Simulation summary

optB88-vdW predicts that AlBNP in P-6m2 has a mean atomic volume of 15 Å³ per atom. DFT (LDA) predicts that PbCdS2 in No. 123 has a mean atomic volume of 22 Å³ per atom. GFN1-xTB (tight binding) gives α-gallia in No. 167 (+2% isotropic strain within the (0001) plane) a mean atomic volume of 11 Å³ per atom. Measurements on unstrained Ga2O3 (C2/m) find a volume of 10.44 Å³/atom (273 K, diffraction). optB86b-vdW gives FeNbTe2Se2 in No. 187 a mean atomic volume of 23 Å³ per atom.